| formula | symmetry | system | method | remark | result | experimental value |
|---|---|---|---|---|---|---|
| AuAs | P-3m1 | - | rev-vdW-DF2 | - | electronic DOS in a window of about ±0.2 eV centered on the Fermi energy 0.391 states/eV per atom | - |
| BaGeAs2O8 | C2/m | - | DFT-PBEsol | - | G_H 41.97 GPa; modulus of elasticity (Hill average) 103.5 GPa; Poisson's ratio from the Hill-averaged bulk and shear moduli 0.233; polycrystalline longitudinal sound velocity 4.997 km s⁻¹; shear sound speed (polycrystalline) 2.948 km s⁻¹ | - |
| Mg2HfTiO6 | R3 | - | SevenNet-l3i5 (machine-learned potential) | - | shear sound speed (polycrystalline) 3.773 km s⁻¹; θ_D from the mean sound velocity 563.0 K | - |
| HfV3N2 | Amm2 | with the lattice vectors of HfZr3N2 | DFT (r2SCAN) | doubtful | electronic DOS in a window of about ±0.2 eV centered on the Fermi energy 0.575 states/eV per atom; spin polarisation in the vicinity of the Fermi level 62.08 %; largest atomic spin magnetic moment 1.870 μ_B | - |
| Sr2Au | Pnnm | biaxially strained by +1.2% in the (010) plane | PET-MAD-S 1.6 (machine-learned potential) | - | volume 41.7 Å³/atom | - |
| La2YAlO6 | R-3 | - | PET-OMAD-S (machine-learned potential) | - | elastic tensor component C44 68.08 GPa; Poisson's ratio from the Hill-averaged bulk and shear moduli 0.325; polycrystalline longitudinal sound velocity 5.866 km s⁻¹; shear sound speed (polycrystalline) 2.984 km s⁻¹; θ_D from the mean sound velocity 422.0 K | - |
| BaAuSi | Pmma | - | DFT (LDA) | doubtful | electronic DOS in a window of about ±0.2 eV centered on the Fermi energy 0.427 states/eV per atom | - |
| Zn4SSeTe2 | R3m | - | DFT (LDA) | doubtful: the gap is so narrow that the bands may be inverted | electron effective mass 0.08 mₑ | - |
| Rb2Cu2SSe | Amm2 | - | hybrid DFT (HSE06) | - | theoretical band gap 2.70 eV | - |
| HgTe | F-43m | biaxially strained by -4.5% in the (001) plane | MACE-MPA-0 (machine-learned potential) | - | minimum optical phonon frequency ω_min at the Γ point (imaginary modes negative) 99.46 cm^-1 | - |
| Cu2ZnI4 | P-42m | - | MS-B86bl | doubtful | electron effective mass 0.25 mₑ | - |
| Ti2Sn | P63/mmc | - | DFT (r2SCAN) | - | lattice parameter a 4.731 Å; unit cell dimension c 5.618 Å; D_calc 6.542 g/cc; mean nearest-neighbour (NN) spacing 2.757 Å | a = 4.65 Å (hP6) |
| TiV5Sb2 | P-4m2 | - | MACE-MPA-0 (machine-learned potential) | - | formation enthalpy -0.21 eV per atom | - |
| FeSi2 | I4/mcm | - | DFT (r2SCAN) | not the ground state | magnetic moment per atom 0.39 μB per atom | - |
| LaAgCdP2 | P3m1 | - | PET-OMat-S (machine-learned potential) | - | volume 22.7 Å³/atom | - |
| Mg3NbN3 | Cmcm | - | DFT (r2SCAN) | - | compression modulus 108 GPa | - |
| WMoGa | I4mm | - | hybrid DFT (HSE06) | - | volume 15.3 Å³/atom | - |
| Zn3Al | Imm2 | - | SOGGA | doubtful: it relaxed to a cell whose proportions differ from the given one's by over 8% | electronic DOS in a window of about ±0.2 eV centered on the Fermi energy 0.307 states/eV per atom; avg. Fermi velocity v_F 11.78 10⁵ m/s | - |
| MnFeAuAl3 | I4/mmm | - | AM05 | - | electronic DOS in a window of about ±0.4 eV centered on the Fermi energy 0.774 states/eV per atom; spin polarisation in the vicinity of the Fermi level -49.97 %; largest atomic spin magnetic moment 1.568 μ_B | - |
| rock salt CdS | Fm-3m | - | AFQMC | - | volume 19.9 Å³/atom | CdS (F-43m): volume = 24.81 Å³/atom (diffraction) |
| Zr4V4SiGe3 | I4mm | - | PET-MAD-S 1.6 (machine-learned potential) | - | elastic tensor component C44 83.47 GPa; Poisson's ratio from the Hill-averaged bulk and shear moduli 0.332; polycrystalline longitudinal sound velocity 5.507 km s⁻¹; shear sound speed (polycrystalline) 2.763 km s⁻¹; θ_D from the mean sound velocity 360.1 K | - |
| InGa3Al2P6 | P3m1 | - | DFT (LDA) | - | theoretical band gap 0.94 eV | - |
| CaCdLaAg | P4mm | - | hybrid DFT (HSE06) | - | θ_D from the mean sound velocity 193.7 K | - |
| MgCu2GeTe4 | I-42m | - | evGW@r2SCAN | - | theoretical band gap 0.63 eV | - |
| Zr3Cu2 | I4/mmm | at 4 GPa | hybrid DFT (HSE06) | without LO-TO splitting | top zone-centre optical mode 234 cm^-1 | - |
| RbSnAlF6 | P1 | - | hybrid DFT (HSE06) | - | electron effective mass 1.02 mₑ | - |
| CoNi | Pm-3m | - | hybrid DFT (HSE06) | - | volume 11.5 Å³/atom | - |
| BaAg2Sn2 | Fmmm | - | MACE-MPA-0 (machine-learned potential) | - | volume 27.7 Å³/atom | BaAg2Sn2 (I4/mmm): volume = 26.26 Å³/atom (diffraction) |
| Hf2TaCN2 | I4/mmm | - | SCAN | - | electronic DOS in a window of about ±0.2 eV centered on the Fermi energy 0.249 states/eV per atom | - |
| ScCo3B | Pm-3m | - | hybrid DFT (HSE06) | - | magnetic moment per atom 0.99 μB per atom | - |
| Sc2TiN | Immm | - | hybrid DFT (HSE06) | - | electronic DOS in a window of about ±0.2 eV centered on the Fermi energy 0.428 states/eV per atom; avg. Fermi velocity v_F 3.887 10⁵ m/s | - |
| CaTaP2 | R-3m | - | WC | - | electronic DOS in a window of about ±0.2 eV centered on the Fermi energy 0.524 states/eV per atom; avg. Fermi velocity v_F 4.321 10⁵ m/s | - |